First-principles data

## LaYO<sub>2</sub>I<sub>2</sub> [Imma]
r²SCAN+D3(BJ) results
formation enthalpy: -3.19 eV/atom

## orthorhombic TiMo2ReS8 [Pmm2], N(S) defect (next to 2 Mo and 1 Ti), 1 out of 16
optB88-vdW results
near-Fermi-level density of states (DOS, window half-width ≈ 0.4 eV): 0.448 states/eV per atom

## PdAu [R-3m], (10-10) surface plane, thickness t = 4.9 Å
PBEsol results
E<sub>surf</sub>: 1.58 J/m^2

## tetragonal GeO<sub>2</sub>, (001) surface plane, thickness t = 4.4 Å
PBE results
E<sub>surf</sub>: 2.09 J/m^2

## anti-NiAs-type NbN, (10-10) surface plane, thickness t = 5.2 Å
PET-MAD-S 1.6 (machine-learned potential) results
E<sub>surf</sub>: 2.23 J/m^2

## RuNiAl2 [P4/mmm], (110) surface, 10.5 Å film
PBE results
work function Φ: 4.80 eV

## CaHfO<sub>2</sub>F<sub>2</sub> [R3m]
PBE results
calculated maximum bandgap in the neighbourhood of the Fermi energy: 4.693 eV
calculated E<sub>gap</sub> (HOMO-LUMO): 4.693 eV

## C, F at a substitutional site in a sheet, biaxial ε<sub>∥</sub> = +3.2%, doping level 1 in 32
HSE03 results
calculated E<sub>gap</sub> (HOMO-LUMO): 0.759 eV
net μ<sub>spin</sub> per cell: 1 Bohr magnetons
largest local magnetic moment (spin contribution): 0.158 Bohr magnetons

## CsCl-type SrCd, K incorporated on the Sr sublattice, substitution level 1/16
PET-MAD-S 1.6 (machine-learned potential) results
substitution energy E<sub>sub</sub>: 0.88 eV

## GeC<sub>7</sub> [P-43m], neutral Li interstitial, 32-atom supercell, Ge-rich conditions
PBEsol results
remark: doubtful: it includes the strain energy of another functional's geometry
energy of formation: 5.52 eV

## TiW<sub>2</sub>VO<sub>8</sub> [Cm]
HSE06 results
calculated energy band gap: 0.00 eV

## Ga<sub>2</sub>AlPAs<sub>2</sub> [I-4m2], (100) surface plane, thickness t = 5.9 Å
PBE results
E<sub>vac</sub> − E<sub>CBM</sub>: 4.87 eV

## SnGe [F-43m], (110) surface plane, H-capped slab of thickness 4.4 Å
optB88-vdW results
E<sub>vac</sub> − E<sub>CBM</sub>: 3.70 eV

## ThB<sub>12</sub> [Fm-3m]
r²SCAN results
calculated energy band gap: 0.00 eV

## L11 PdPt [R-3m], Li substituting for Pd, 1 in 16
PET-MAD-S 1.6 (machine-learned potential) results
substitution energy E<sub>sub</sub>: -1.85 eV

## MgZn3O4 [P3m1], Cl substituting for O (site 1 of 4), 1 in 16
PBE results
calculated maximum bandgap in the neighbourhood of the Fermi energy: 1.072 eV
calculated E<sub>gap</sub> (HOMO-LUMO): 0.000 eV
experimental value: Mg0.25Zn0.75O (alloy, wurtzite, P63mc): band gap = 3.8 eV (film, 300 K, optical absorption)

## InGaS<sub>2</sub>, neutral Ga vacancy defect in a sheet, 36-atom host supercell, chemical potentials taken from the elemental phases
PBEsol results
energy of formation: 2.47 eV

## YScN<sub>2</sub> [P4/mmm], (110) surface plane, thickness t = 9.4 Å
PBEsol results
ionization potential: 3.18 eV

## HfS<sub>2</sub>, freestanding sheet
HSE06 results
E<sub>vac</sub> − E<sub>CBM</sub>: 4.88 eV

## InGaSeTe [P3m1]
PBE+D3(BJ) results
atomic volume: 29.6 Å3/atom

## Sn<sub>2</sub>STe [R-3m], (11-20) surface plane, thickness t = 6.4 Å
PBEsol results
average nearest-neighbor distance: 2.829 Å
z<sub>max</sub> − z<sub>min</sub> of the slab's atomic positions: 4.357 Å
closest atom–atom distance: 2.724 Å

## CaInAl<sub>2</sub>As [P3m1], (11-20) surface plane, thickness t = 6.6 Å
PBE results
remark: doubtful
near-Fermi-level density of states (DOS, window half-width ≈ 0.2 eV): 0.490 states/eV per atom

## TiSn<sub>2</sub>S<sub>6</sub>, freestanding sheet
HSE06 results
calculated energy band gap: 1.43 eV

## InAl3As2Sb2 [Pmm2]
PBE results
incompressibility: 53 GPa

## hcp Os, (10-10) surface plane, thickness t = 9.4 Å
PBEsol results
calculated energy band gap: 0.00 eV
experimental value: bulk Os (P63/mmc): band gap = 0 eV (a metal, no gap)

## Cu3Au-type PtCu<sub>3</sub>, (111) surface plane, thickness t = 4.3 Å
WC results
remark: doubtful: it includes the strain energy of another functional's geometry
E<sub>surf</sub>: 1.88 J/m^2

## AlN, (10-10) surface plane, thickness t = 10.8 Å
revTPSS results
ionization potential: 5.64 eV
experimental value: AlN (P63mc): ionisation energy = 9.5 eV (air-exposed epitaxial film, unchanged after sputter and anneal, synchrotron ARUPS)

## orthorhombic WP<sub>2</sub>, S incorporated on the P sublattice (4-fold site), substitution level 1/24
r²SCAN+SOC results
remark: doubtful: it includes the strain energy of another functional's geometry
substitution energy E<sub>sub</sub>: 0.30 eV

## Rb<sub>2</sub>SeBr<sub>3</sub>Cl<sub>3</sub> [R-3m]
revPBE+D3 results
remark: doubtful: it includes the strain energy of another functional's geometry
formation enthalpy: -1.35 eV/atom

## In<sub>2</sub>Ga<sub>3</sub>AlP<sub>6</sub> [Cm]
HSE06 results
calculated energy band gap: 2.11 eV

## Cu<sub>2</sub>WS<sub>4</sub>, freestanding sheet
HSE03 results
calculated maximum bandgap in the neighbourhood of the Fermi energy: 2.273 eV
calculated E<sub>gap</sub> (HOMO-LUMO): 2.273 eV

## TiSn<sub>3</sub>Se<sub>8</sub> [P-3m1], neutral Se vacancy defect (site 1 of 4), 36-atom host supercell, chemical potentials taken from the elemental phases
LDA results
remark: doubtful: it includes the strain energy of another functional's geometry
energy of formation: 1.28 eV